Simulation summary

| Compound | Space group | Case | Functional | Remark | Highest zone-center phonon [cm⁻¹] | experiment |
|---|---|---|---|---|---|---|
| hexagonal Te₂Se | P6₃mc | uniaxial [1-100] strain of +1% | rVV10 | without LO-TO splitting | 178 | - |
| tetragonal TiNbSb | I4/mmm | - | PET-MAD-S 1.6 (machine-learned potential) | without LO-TO splitting | 236 | - |
| cubic HfCuRhIn | F-43m | - | SG4 | without LO-TO splitting | 175 | - |
| NbMo2Si6 | C222 | - | SevenNet-0 (machine-learned potential) | without LO-TO splitting | 373 | - |
| orthorhombic TaRh | Cmcm | - | PET-MAD-S 1.6 (machine-learned potential) | without LO-TO splitting | 215 | - |
| WNi2 | P6/mmm | - | EAM (force field) | without LO-TO splitting | 277 | - |
| 3R-indium monoselenide | - | - | r2SCAN+D3(BJ) | without LO-TO splitting | 228 | highest zone-centre phonon = 227 cm⁻¹ (gamma (layered), Raman) |
| tetragonal SrCa₃Ga₂ | P4mm | - | PET-MAD-S 1.6 (machine-learned potential) | without LO-TO splitting | 176 | - |